DFT results

Task: estimate the DFT-r2SCAN result for hcp lanthanum (under 2 GPa pressure).
Answer: electronic density of states near the Fermi level (within about 0.2 eV) 1.679 states/eV per atom, Drude ħω_p (rms average over x, y and z) 5.130 eV, ab-plane unscreened plasma frequency 4.868 eV, Drude plasma energy ħω_p along the c axis 5.616 eV, direction-averaged ρλ 9.362 10⁻¹⁶ Ω m² and ρλ perpendicular to the c-axis 10.74 10⁻¹⁶ Ω m²

Q: What does MACE-MPA-0 (machine-learned potential) give for delafossite copper scandium oxide (R3̄m, #166)?
A: The atomic volume is 13 A^3/atom.
In experiments on it, the volume is 12.75 Å³/atom (diffraction).

Task: estimate the rSCAN result for cubic perovskite CsCdF3 (Pm-3m).
Answer: effective mass of electrons 0.42 mₑ

Q: What does DFT-PBE give for NaCl-type strontium sulfide ([001]–[110] shear strain: +4.5%) (remark: doubtful)?
A: The effective mass of electrons is 0.40 mₑ.

Q: What does SevenNet-0 (machine-learned potential) give for TaSiC₂ (P4̄m2, #115) (remark: without LO-TO splitting)?
A: The highest phonon wavenumber at q = 0 (without LO–TO splitting) is 682 cm^-1.

Task: estimate the MEAM (force field) result for hcp yttrium (remark: without LO-TO splitting).
Answer: highest phonon wavenumber at q = 0 (without LO–TO splitting) 139 cm^-1

Q: What does PET-OMAD-S (machine-learned potential) give for wurtzite aluminum nitride (under 20 GPa pressure)?
A: The atomic volume is 10 A^3/atom.
As measured, AlN (P63mc) at ambient pressure has a volume of 10.43 Å³/atom (diffraction).

Task: estimate the DFT-r2SCAN result for niobium carbide (Cmcm, #63).
Answer: electronic density of states near the Fermi level (within about 0.2 eV) 0.343 states/eV per atom, Fermi-surface average of v_F 5.827 10⁵ m/s, Drude ħω_p (rms average over x, y and z) 5.313 eV and direction-averaged ρλ 11.62 10⁻¹⁶ Ω m²